{"compound": "LiBiMnO4", "space_group": "Imma", "method": "PBE+U", "formation energy per atom [eV per atom]": -1.79}
{"compound": "hexagonal NbMo2ReS8", "space_group": "No. 187", "system": "biaxial ε_∥ = -1.5%, (0001) plane", "method": "PBE+D3(BJ)", "electronic DOS in a window of about ±0.4 eV centered on the Fermi energy [states/eV per atom]": 0.399, "spin polarisation of the electronic states near the Fermi level [%]": 10.39, "maximum atom-resolved spin moment [Bohr magnetons]": 0.392, "total energy per atom referenced to zero strain [meV atom⁻¹]": 5.954, "avg. in-plane stress (+ = tension) [GPa]": -3.290}
{"compound": "trigonal Sn2GeSeTe2", "space_group": "No. 164", "system": "+3.6% shear deformation between [0001] and [1-100]", "method": "DFT-PBE", "total energy per atom referenced to zero strain [meV atom⁻¹]": 5.766, "τ_shear [GPa]": 1.775}
{"compound": "monoclinic ordered Sn0.25Si0.75O2", "space_group": "No. 5", "method": "MS2", "remark": "doubtful: it includes the strain energy of another functional's geometry", "formation energy per atom [eV per atom]": -2.55}
{"compound": "AlGa2N2As", "space_group": "I-4m2", "method": "MACE-MPA-0 (machine-learned potential)", "remark": "doubtful: it relaxed to a cell whose proportions differ from the given one's by over 8%; without LO-TO splitting", "ω_max(Γ) [1/cm]": 466}
{"compound": "monoclinic GeO2", "space_group": "No. 15", "system": "+1% biaxial strain parallel to (001), zero out-of-plane strain", "method": "DFT-PBEsol", "electron effective mass [m0]": 0.47}
{"compound": "orthorhombic ordered GaSb1.5P1.5As", "space_group": "No. 44", "system": "lattice parameters set to Ga2Al3P3As2 values", "method": "DFT-PBE", "electronic DOS in a window of about ±0.2 eV centered on the Fermi energy [states/eV per atom]": 0.365}
{"compound": "tetragonal Fe2RhCo", "space_group": "No. 123", "system": "+3.38% shear deformation between [100] and [001]", "method": "DFT-PBEsol", "net magnetic moment μ [Bohr magnetons per atom]": 2.14}
{"compound": "WSSe", "system": "freestanding sheet", "method": "HSE06@PBE", "theoretical band gap E_g [eV]": 2.35}
{"compound": "tetragonal Pd3Bi2AlBr2", "space_group": "No. 119", "system": "lattice parameters set to Pd3Bi2AlI2 values", "method": "DFT (LDA)", "electronic DOS in a window of about ±0.2 eV centered on the Fermi energy [states/eV per atom]": 0.341}
{"compound": "AuMgPt4", "space_group": "P-6", "method": "LAK", "remark": "doubtful: it includes the strain energy of another functional's geometry", "formation energy per atom [eV per atom]": -0.28}
{"compound": "trigonal ordered ZrS0.5Se1.5", "space_group": "No. 156", "method": "PBE+D3(BJ)", "density ρ [g/cm³]": 5.281, "⟨d_NN⟩ [Å]": 2.659, "length of lattice vector a [Å]": 3.633, "mean distance d_avg of the 6 nearest atoms from the Zr site [Å]": 2.672}
{"compound": "Pb2ZrTiO6", "space_group": "Pmm2", "system": "-2.4% biaxial strain in the (010) plane", "method": "PET-MAD-S 1.6 (machine-learned potential)", "cell volume per atom [Å3/atom]": 13.3}
{"compound": "orthorhombic CoCuAl2", "space_group": "No. 65", "method": "DFT (LDA)", "remark": "doubtful", "electronic DOS in a window of about ±0.4 eV centered on the Fermi energy [states/eV per atom]": 0.605}
{"compound": "Mo2Ru2CP3", "space_group": "P3m1", "method": "DFT-PBE", "cell volume per atom [Å3/atom]": 13.3}
{"compound": "trigonal HfTaVN3", "space_group": "No. 156", "method": "PET-OMat-S (machine-learned potential)", "formation energy per atom [eV per atom]": -1.25}
{"compound": "epsilon-Ag3Sn", "system": "biaxial ε_∥ = +1.5%, (001) plane", "method": "DFT-PBE", "cell volume per atom [Å3/atom]": 19.7, "experiment": "unstrained Ag3Sn (Pmmn): volume 18.49 Å³/atom (diffraction)"}
{"compound": "orthorhombic Co2AlNi", "space_group": "No. 47", "method": "DFT-PBE", "electronic DOS in a window of about ±0.2 eV centered on the Fermi energy [states/eV per atom]": 1.292, "⟨v_F⟩ [10⁵ m/s]": 1.982, "spin polarisation of the electronic states near the Fermi level [%]": -70.62, "maximum atom-resolved spin moment [Bohr magnetons]": 1.116, "Drude plasma energy ħω_p averaged over directions [eV]": 4.795, "ρ_0λ averaged over transport directions [10⁻¹⁶ Ω m²]": 8.077}
{"compound": "defect chalcopyrite HgGa2S4", "space_group": "I-4", "method": "DFT-PBEsol", "length of lattice vector a [Å]": 5.511, "c-axis length [Å]": 10.23, "density ρ [g/cm³]": 5.005, "⟨d_NN⟩ [Å]": 2.322, "shortest Ga–X distance (X in the first shell) [Å]": 2.286, "first-shell Ga bond distance (max.) [Å]": 2.288, "experiment": "a = 5.507, c = 10.23 Å (defect chalcopyrite, 298 K), density 4.95 g/cm³ (direct experimental density, not x-ray)"}
{"compound": "NaCl-type ZnS", "method": "MACE-MPA-0 (machine-learned potential)", "cell volume per atom [Å3/atom]": 16.5, "experiment": "ZnS (16-layer polytype, P63mc): volume 19.78 Å³/atom (diffraction)"}
{"compound": "tetragonal ordered AuGa0.5Al0.5S2", "space_group": "No. 82", "method": "DFT-PBE", "length of lattice vector a [Å]": 5.667, "c-axis length [Å]": 10.72, "density ρ [g/cm³]": 5.971, "⟨d_NN⟩ [Å]": 2.351, "shortest S–X distance (X in the first shell) [Å]": 2.288, "first-shell S bond distance (max.) [Å]": 2.525}
{"compound": "hexagonal Sc2AlAs3", "space_group": "No. 187", "method": "DFT-PBEsol", "length of lattice vector a [Å]": 3.781, "c-axis length [Å]": 9.558, "density ρ [g/cm³]": 4.794, "⟨d_NN⟩ [Å]": 2.693}
{"compound": "hexagonal ordered Ti2In0.5Al0.5N", "space_group": "No. 187", "method": "DFT-PBE", "cell volume per atom [Å3/atom]": 13.9}
{"compound": "Zr4CN3", "space_group": "Pm-3m", "system": "-2.4% biaxial strain in the (001) plane", "method": "r²SCAN+D3(BJ)-ATM+SOC", "electronic DOS in a window of about ±0.2 eV centered on the Fermi energy [states/eV per atom]": 0.266}